PBE run on AlIn3N4 (P-43m) finished: volume per atom = 14.5 A^3/atom
r²SCAN run on InGaN2 (R-3m) finished: volume per atom = 11.0 A^3/atom
PET-OMat-S (machine-learned potential) run on monoclinic Ga5P2NAs2 (Pm, no. 6) finished: volume per atom = 19.9 A^3/atom
PBEsol run on rhombohedral Ga7As4Sb3 (R3, no. 146) finished: volume per atom = 25.8 A^3/atom
r²SCAN run on cubic Pb3SnSe4 (Pm-3m, no. 221) finished: volume per atom = 29.0 A^3/atom
PET-OMat-S (machine-learned potential) run on orthorhombic AlGaNP (Pmn21, no. 31) finished: volume per atom = 15.7 A^3/atom
SevenNet-l3i5 (machine-learned potential) run on hexagonal B4P3N (P63mc, no. 186) finished: volume per atom = 10.3 A^3/atom
rev-vdW-DF2 run on monoclinic VHf2S3Te3 (Cm, no. 8) (remark: doubtful) finished: volume per atom = 24.0 A^3/atom
LDA run on trigonal GaAl5N4P2 (P31m, no. 157) finished: volume per atom = 13.2 A^3/atom
WC run on Sr6Ca5La3 (Pm) finished: volume per atom = 42.4 A^3/atom
LDA run on MgZrO3 (R-3) finished: volume per atom = 11.3 A^3/atom
PET-OMAD-S (machine-learned potential) run on rhombohedral AlTlSSe (R3m, no. 160) finished: volume per atom = 21.7 A^3/atom
PBE+D3(BJ) run on Bi4S4Br3Cl (Pm) finished: volume per atom = 26.4 A^3/atom
MACE-MPA-0 (machine-learned potential) run on monoclinic InAl5N2P4 (Pm, no. 6) finished: volume per atom = 17.7 A^3/atom
PET-OMat-S (machine-learned potential) run on rhombohedral Ti2ZnMgO6 (R3, no. 146) finished: volume per atom = 10.6 A^3/atom
PET-OMat-S (machine-learned potential) run on α-Ti (P63/mmc) finished: volume per atom = 17.3 A^3/atom [experiment: volume 17.66 Å³/atom (diffraction)]
PET-OMat-S (machine-learned potential) run on NbVO4 (Cmmm) finished: volume per atom = 11.6 A^3/atom
PBE run on rhombohedral Sn2KRbO3 (R-3m, no. 166) finished: volume per atom = 23.5 A^3/atom
rev-vdW-DF2 run on monoclinic Sn2Hf2S5Se3 (Pm, no. 6) finished: volume per atom = 24.0 A^3/atom
PET-MAD-S 1.6 (machine-learned potential) run on AuCd-type PtMo finished: volume per atom = 15.1 A^3/atom
MACE-MPA-0 (machine-learned potential) run on Mg3ZnO4 (R-3m) finished: volume per atom = 9.8 A^3/atom
r²SCAN run on tetragonal ZrOS (P4/nmm) finished: volume per atom = 13.8 A^3/atom [experiment: ZrOS (P213): volume 15.40 Å³/atom (diffraction)]
PET-MAD-S 1.6 (machine-learned potential) run on monoclinic Ge5S2Te3 (Cm, no. 8) finished: volume per atom = 25.5 A^3/atom
r²SCAN run on orthorhombic AgCuO (Cmme, no. 67) finished: volume per atom = 15.1 A^3/atom
MACE-MPA-0 (machine-learned potential) run on B1 GeC finished: volume per atom = 11.0 A^3/atom
PBEsol run on Hf4AgZnGa6 (C2/m) finished: volume per atom = 16.6 A^3/atom
WC run on hcp Al (P63/mmc) finished: volume per atom = 16.4 A^3/atom [experiment: Al (Fm-3m): volume 16.41 Å³/atom (diffraction)]
optB88-vdW run on orthorhombic Ni2Pd4Ge3 (Amm2, no. 38) finished: volume per atom = 14.6 A^3/atom
MACE-MPA-0 (machine-learned potential) run on Zn3SeTe2 (Imm2) finished: volume per atom = 27.6 A^3/atom
PET-MAD-S 1.6 (machine-learned potential) run on monoclinic CdZn3LaNaP4 (Pm, no. 6) finished: volume per atom = 20.4 A^3/atom
PBE run on monoclinic SiC (Pm, no. 6) finished: volume per atom = 11.1 A^3/atom [experiment: SiC (24-layer polytype, R3m): volume 10.37 Å³/atom (diffraction)]
rev-vdW-DF2 run on monoclinic In2TeSe (C2/m, no. 12) finished: volume per atom = 29.6 A^3/atom